{"formula": "monoclinic calcium vanadium oxide (CaV₂O₆)", "sg": "C2/m, monoclinic", "case": "[001] axis strained uniaxially by +1%", "xc": "PBEsol", "b [angstrom]": 3.622, "c-axis length [angstrom]": 7.232, "calculated density [g/cm^3]": 2.992, "average nearest-neighbor distance [angstrom]": 1.775, "minimum first-shell distance around O [angstrom]": 1.623, "longest O–neighbour distance in the first coordination sphere [angstrom]": 1.999, "expt.": "CaV2O6 (C2/m): a = 10.063, b = 3.674, c = 7.04 Å (powder, synchrotron X-ray diffraction, on the paper's own axes)"}
{"formula": "monoclinic Ge₂STe", "sg": "Cm, monoclinic", "case": "[100] axis strained uniaxially by +2.4%", "xc": "PBE", "b [angstrom]": 4.023, "c-axis length [angstrom]": 6.857, "calculated density [g/cm^3]": 5.021, "average nearest-neighbor distance [angstrom]": 2.590, "minimum first-shell distance around Ge [angstrom]": 2.485, "average transverse strain [%]": -0.361}
{"formula": "alpha-GeSe", "sg": "Pnma, orthorhombic", "case": "[001] axis strained uniaxially by -4.5%", "xc": "rev-vdW-DF2", "b [angstrom]": 3.980, "c-axis length [angstrom]": 4.174, "calculated density [g/cm^3]": 5.410, "average nearest-neighbor distance [angstrom]": 2.572, "minimum first-shell distance around Ge [angstrom]": 2.572, "longest Ge–neighbour distance in the first coordination sphere [angstrom]": 2.641, "expt.": "GeSe (orthorhombic layered, Pnma): a = 4.44, b = 3.86, c = 10.81 Å (on the paper's own axes); unstrained GeSe (Pnma): density = 5.6 g/cm³"}
{"formula": "FePI", "sg": "Pmn21", "xc": "PBEsol", "remark": "doubtful", "b [angstrom]": 5.105, "minimum first-shell distance around I [angstrom]": 2.571, "longest I–neighbour distance in the first coordination sphere [angstrom]": 2.851}